copper(I) iodide [Fm-3m] was studied in DFT-HSE06, where its theoretical band gap equals 0.93 eV. In the lab, CuI (F-43m) shows a band gap of 2.95 eV.